DFT results

2H-SnS2 in P-3m1, -2% uniaxial strain along [11-20] by PBE+D3(BJ) → V/N 22 A^3/atom
tetragonal PbTiO3, +1% biaxial strain in the (110) plane by MACE-MPA-0 (machine-learned potential) → V/N 15 A^3/atom [lab value: unstrained PbTiO3 (P4mm): volume 12.66 Å³/atom (90 K, diffraction)]
trigonal AuCu5I6 in No. 156 by MACE-MPA-0 (machine-learned potential) → V/N 29 A^3/atom
orthorhombic RhCu5Al6 in No. 47 by MACE-MPA-0 (machine-learned potential) → V/N 13 A^3/atom
In2SbBi in P4mm by PBE+D3(BJ) → V/N 28 A^3/atom
orthorhombic Ag2FBr in No. 38 by GGA-PBEsol (remark: doubtful: the cell's symmetry or starting geometry may have kept it from a lower structure) → V/N 19 A^3/atom
monoclinic GeSi4 in No. 8, -1% biaxial strain in the (100) plane by GFN1-xTB (tight binding) → V/N 22 A^3/atom
dolomite-type BaB2TiO6 by MACE-MPA-0 (machine-learned potential) → V/N 12 A^3/atom [lab value: volume 11.92 Å³/atom (diffraction)]
trigonal Mn2SSe in No. 156, -0.8% biaxial strain in the (10-10) plane by GGA-PBE (remark: not the ground state) → V/N 24 A^3/atom
orthorhombic MnZnTiO4 in No. 74 by SevenNet-0 (machine-learned potential) → V/N 12 A^3/atom
rhombohedral Fe2Ni3 in No. 166, +0.75% biaxial strain in the (0001) plane by MACE-MPA-0 (machine-learned potential) → V/N 12 A^3/atom
CuPt-ordered In2PAs in R3m by PET-MAD-S 1.6+D3(BJ) (machine-learned potential) → V/N 27 A^3/atom
MgZnO2 in Cm by PET-OMat-S (machine-learned potential) → V/N 12 A^3/atom
zinc-blende HgSe in No. 216, -1.2% biaxial strain in the (111) plane by GGA-PBE → V/N 30 A^3/atom [lab value: unstrained HgSe (F-43m): volume 27.98 Å³/atom (diffraction)]
monoclinic Ta4Ti3C7 in No. 8 by GGA-PBEsol → V/N 11 A^3/atom
rhombohedral HfZr2Nb2N5 in No. 160 by r²SCAN → V/N 11 A^3/atom
hexagonal MgHfHg6 in No. 187 by GGA-PBE → V/N 22 A^3/atom
MnPt in P4/mmm, +2% biaxial strain in the (001) plane by PET-OMat-S (machine-learned potential) (remark: doubtful: it relaxed to a cell whose proportions differ from the given one's by over 8%) → V/N 15 A^3/atom [lab value: unstrained MnPt (P4/mmm): volume 13.79 Å³/atom (diffraction)]
CuAu I by r²SCAN → V/N 15 A^3/atom [lab value: volume 14.39 Å³/atom (diffraction)]
In2Ga3AlAs6 in Cm, +1% biaxial strain in the (001) plane by MACE-MPA-0 (machine-learned potential) → V/N 26 A^3/atom
hexagonal Ti6GaBSb in No. 174, at 12 GPa by r²SCAN → V/N 15 A^3/atom
rhombohedral NaSn2As2 in No. 166 by PET-MAD-S 1.6 (machine-learned potential) → V/N 26 A^3/atom [lab value: volume 25.55 Å³/atom (diffraction)]
monoclinic TaSbO5 in No. 6, -3% biaxial strain in the (001) plane by SevenNet-l3i5 (machine-learned potential) → V/N 13 A^3/atom
monoclinic CdZnTe2 in No. 8, -1.5% biaxial strain in the (001) plane by MACE-MPA-0+D3(BJ) (machine-learned potential) → V/N 31 A^3/atom
orthorhombic MnFeNi2 in No. 44, -0.5% biaxial strain in the (100) plane by GGA-PBEsol → V/N 11 A^3/atom
trigonal Sn3C2Ge in No. 156, -3.6% biaxial strain in the (0001) plane by PET-MAD-S 1.6 (machine-learned potential) → V/N 19 A^3/atom
zinc-blende ZnS, -2% biaxial strain in the (111) plane by GGA-PBEsol → V/N 19 A^3/atom [lab value: unstrained ZnS (F-43m): volume 19.78 Å³/atom (diffraction)]
rhombohedral PbSi4CGe4 in No. 160 by GFN1-xTB (tight binding) → V/N 22 A^3/atom
monoclinic PtIr3GeSi3 in No. 6 by MACE-MPA-0 (machine-learned potential) → V/N 15 A^3/atom
tetragonal Sr2ZrTiO6 in No. 87 by SevenNet-l3i5 (machine-learned potential) → V/N 13 A^3/atom
monoclinic Ag5CuSn2 in No. 6, +3% biaxial strain in the (001) plane by PET-OMat-S (machine-learned potential) → V/N 19 A^3/atom
trigonal In2GaPAs2 in No. 156 by PET-OMat-S (machine-learned potential) → V/N 27 A^3/atom